When the (112) SnSe₂ surface [I4/mcm] is calculated with r²SCAN+rVV10, the work function Φ is 4.42 eV. Experimentally, SnSe2 (1T (CdI2-type), P-3m1) has a work function of 5.35 eV (film, (001) face, UPS).

When the (114) Sc₃Cu₄Si₄ surface [Immm] is calculated with r2SCAN, the work function Φ is 4.25 eV.

When the (221) surface of Sc3In5 [Cmmm] is calculated with r2SCAN, the work function Φ is 4.02 eV.

We ran r2SCAN on the (015) surface of RhIr2 [Immm] and found that its work function Φ is 5.12 eV.

We ran r2SCAN on the (310) Ba₄ZnO surface [Cmcm] and found that its work function Φ is 2.28 eV.

We ran r²SCAN+rVV10 on the (201̄) TiTaMo surface [C2/m] and found that its work function Φ is 4.70 eV.

When the (010) Ca₃Pt₂Bi₃ surface [Cmcm] is calculated with r2SCAN, the work function Φ is 3.15 eV.

When the (001) NdCo₂B₂ surface [I4/mmm] (ISPIN = 1) is calculated with r2SCAN, the work function Φ is 2.00 eV.

We ran r2SCAN on the (11-22) surface of AlB2-type TaB2 [P6/mmm] and found that its work function Φ is 4.30 eV. Measurements on TaB2 (P6/mmm) find a work function of 4.09 eV (298 K).

We ran r²SCAN+rVV10 on the (112̄0) CsMo₃Te₃ surface [P6₃/m] and found that its work function Φ is 3.67 eV.

We ran r2SCAN on the (210) Ti₂MnOs surface [Fm3̄m] and found that its work function Φ is 3.90 eV.

We ran r2SCAN on the (10-13) surface of Ti3MoIr2 [P-3m1] and found that its work function Φ is 3.88 eV.